Computed values

Na3F2Cl (#12); PBE; average electron effective mass: 0.50 m0
ZrSeTe, sheet; rVV10; density of states within about 0.2 eV of the Fermi energy: 0.238 states/eV per atom
NbTa2C3 (#190); r2SCAN; enthalpy of formation: -0.20 eV per atom
WNbS4 (#187), +1% strain applied along the [11-20] axis; PBE+D3(BJ); density of states within about 0.2 eV of the Fermi energy: 0.426 states/eV per atom; E(ε) − E(0): 1.116 meV atom⁻¹; uniaxial stress (tension positive): 1.968 GPa
Al5P3AsSb (#8), using the Ga5P3AsSb cell parameters; PBEsol (remark: doubtful: it relaxed to a cell whose proportions differ from the given one's by over 8%); density of states within about 0.2 eV of the Fermi energy: 0.050 states/eV per atom
CoHg5O6 (P3m1); PBE; enthalpy of formation: -0.38 eV per atom
Au2Sc3CsTe6 (#12), -1.5% strain applied along the [010] axis; LDA; E(ε) − E(0): 1.097 meV atom⁻¹; uniaxial stress (tension positive): -0.733 GPa
Heusler InAg2Li; rSCAN; density of states within about 0.2 eV of the Fermi energy: 0.265 states/eV per atom; average Fermi velocity: 13.03 10⁵ m/s
SnSrNb2O6 (P4/mmm); PBE+rVV10L; density of states within about 0.2 eV of the Fermi energy: 0.346 states/eV per atom
Sn3GeSSe2Te, sheet; r2SCAN (remark: doubtful); electron affinity: 3.33 eV
Cu3Ni (#139); LDA; density of states within about 0.2 eV of the Fermi energy: 0.445 states/eV per atom; average Fermi velocity: 5.675 10⁵ m/s
NbTaO5 (#107), P = 8 GPa; GLLB-SC; calculated E_g^dir: 3.567 eV
HfTiSi2 (Pmmm); LDA; density of states within about 0.2 eV of the Fermi energy: 0.482 states/eV per atom
Al2PAs (#160); PBEsol; average electron effective mass: 0.31 m0
CaSrO2 (#187), +2% strain applied along the [1-100] axis; GW (G0W0 from PBE); calculated electronic band gap: 4.70 eV
rutile TiO2 (#136), under uniaxial strain of +2% in the [001] direction, other dimensions fixed; GFN1-xTB (tight binding); minimum optical phonon frequency ω_min at the Γ point (imaginary modes negative): -204.8 cm⁻¹
BN (#216); PBEsol; ε(0): 6.9 [experiment: static permittivity 7.1 (cubic, 300 K, IR reflectivity)]
SrFeCO2 (P4/mmm), +1.5% uniaxial strain along [001]; RPBE; density of states within about 0.2 eV of the Fermi energy: 0.359 states/eV per atom; spin polarization near E_F: -3.49 %; largest single-site spin moment (m_max): 2.358 Bohr magnetons; E(ε) − E(0): 2.278 meV atom⁻¹; uniaxial stress (tension positive): 4.038 GPa
Zn2CdMgO4 (#8); LDA; average electron effective mass: 0.14 m0
GaAlAs2 (#123); SevenNet-l3i5 (machine-learned potential); enthalpy of formation: -0.15 eV per atom
Zn2STe (#156), P = 1.5 GPa; PET-MAD-S 1.6 (machine-learned potential); minimum optical phonon frequency ω_min at the Γ point (imaginary modes negative): 55.77 cm⁻¹
B3 HfN; PBE; V/N: 14.6 Å3/atom [experiment: HfN (Fm-3m): volume 11.53 Å³/atom (diffraction)]
Ti3Zr2N5 (#12), +2.4% strain applied along the [001] axis; WC; density of states within about 0.2 eV of the Fermi energy: 0.425 states/eV per atom
InSbTe3 (#160), -1% strain applied along the [11-20] axis; PBE+D3(BJ); a-axis length: 4.273 angstrom; c: 29.30 angstrom; ρ: 6.702 g/cc; nearest-neighbor distance averaged over all atoms: 2.978 angstrom; minimum first-shell coordination distance d_min of In: 2.906 angstrom; largest In–ligand distance in the first coordination shell: 3.120 angstrom
TaNSe (#14); WC (remark: doubtful: it includes the strain energy of another functional's geometry); enthalpy of formation: -0.77 eV per atom
cubic PbCsBr3 (#221), -1% biaxial strain parallel to (111); WC; calculated E_g^dir: 1.632 eV
GaCuS2 (#156), -3% biaxial strain parallel to (0001); PBE+D3 (remark: doubtful); density of states within about 0.2 eV of the Fermi energy: 0.086 states/eV per atom
PdK2C2 (#164), +2.4% strain applied along the [0001] axis; vdW-DF-cx (remark: without LO-TO splitting); ω_max(Γ): 1758 cm⁻¹ [experiment: unstrained PdK2C2 (P-3m1): highest zone-centre phonon 1850 cm⁻¹ (powder, Raman)]
InSc3N4 (#12); HSE06; calculated E_g^dir: 1.797 eV
MnBaSb2 (#139), P = 1 GPa; WC; V/N: 28.4 Å3/atom [experiment: MnBaSb2 (I4/mmm) at ambient pressure: volume 31.22 Å³/atom (diffraction)]
Au2CuSn3 (Cm); PET-OMat-S (machine-learned potential); enthalpy of formation: -0.15 eV per atom
In2GaAlO4 (P-31m), -1% biaxial strain in the (0001) plane; PBE (remark: doubtful); density of states within about 0.4 eV of the Fermi energy: 0.039 states/eV per atom